DFT results

sodium indium oxide Na$_{5}$InO$_{4}$ (#59), (010) surface plane, 7.6 Å thick layer by r2SCAN -> electron affinity 1.91 eV
Cu$_{2}$ZnSnSe$_{2}$Te$_{2}$ (#42), neutral zinc antisite on the copper site (Zn$_{Cu}$), supercell size: 32 atoms by r2SCAN -> density of states within about 0.4 eV of the Fermi level 0.192 states/eV per atom
mercury bromide HgBr$_{2}$ (#164) by r²SCAN+D3(BJ) -> volume 29.7 Å³ per atom [measured: HgBr2 (Cmc21): volume = 32.73 Å³/atom (diffraction)]
TiV$_{3}$ intermetallic (#63), (110) surface plane, 9.9 Å thick layer by MS1 (remark: doubtful: it includes the strain energy of another functional's geometry) -> surface energy 2.38 J/m²
zirconium nickel silicide ZrNi$_{3}$Si$_{2}$ (#191), zirconium-site molybdenum (Mo$_{Zr}$), site fraction 1/6 by MGGAC -> density of states within about 0.4 eV of the Fermi level 0.505 states/eV per atom, spin polarisation near the Fermi level -7.49 %, net spin moment of the cell 7.896 μB, largest spin moment on one atom 0.376 μB
Pt$_{2}$NiAg intermetallic, (11$\bar{2}$0) thin film, thickness ≈ 8 Å, Cu substituted for the outermost Ag by HSE06 -> net moment 0.49 μB per atom
platinum bismuth selenide Pt$_{3}$Bi$_{2}$Se$_{2}$ (#199), selenium-site bromine (Br$_{Se}$), site fraction 1/8 by r²SCAN+SOC (remark: doubtful: it includes the strain energy of another functional's geometry) -> substitution energy 0.64 eV
Ag$_{3}$Zn$_{4}$Al$_{2}$ intermetallic (#12), silver-site copper (Cu$_{Ag}$) (next to 2 Ag, 4 Al and 6 Zn), site fraction 1/12 by r2SCAN -> density of states within about 0.4 eV of the Fermi level 0.266 states/eV per atom